Calculated properties

When B4Ge (R-3m) is calculated with PET-OMat-S (machine-learned potential), the compression modulus is 134 GPa.

We ran HSE06 hybrid DFT on trigonal Mg3H4Se5 (P-3m1, trigonal) (under 2 GPa) and found that its calculated E_g^dir is 3.428 eV.

We ran DFT (PBEsol) on PtNiGeSi (Pmn21) and found that its lattice parameter along the a axis is 3.550 Å, its b-axis length is 5.426 Å, its c-axis length is 5.859 Å, its density ρ is 10.43 g/cm3 and its mean nearest-neighbour (NN) spacing is 2.365 Å.

When NaCl-type CsI (+3% biaxial strain in (001), no Poisson relaxation) is calculated with r2SCAN meta-GGA (remark: without LO-TO splitting), the highest phonon wavenumber at q = 0 (without LO–TO splitting) is 64 1/cm. Experimentally, unstrained CsI (Pm-3m) has a highest zone-centre phonon of 63.71 cm⁻¹ (measured phonon dispersion).